According to PBEsol, TiCoCu2 (Pmmm) has a computed Eg of 0.00 eV. According to PBE+D3(BJ), a sheet of VS2 (R-3m) (1 layer) has a computed Eg of 0.00 eV. At the HSE06 level, NaSbO2 (C2/c) shows a computed Eg of 2.42 eV. According to vdW-DF-cx, WCrO6 (Imma) has a computed Eg of 0.00 eV. At the r²SCAN level, a (010)-oriented PbCl2-type BaCl2 surface (9.4 Å film) shows a computed Eg of 5.77 eV. At the PBE level, a (0001)-oriented Ni3Sn-type Mg0.75Cd0.25 surface (7.6 Å film) shows a computed Eg of 0.00 eV. According to HSE06@PBE, Mg2SiO4 (Fd-3m) has a computed Eg of 6.95 eV. As measured, Mg2SiO4 (Pnma) has an optical gap of 8.4 eV (optical absorption and reflectivity). At the GLLB-SC level, BGaP2 (P3m1) shows a computed Eg of 0.72 eV.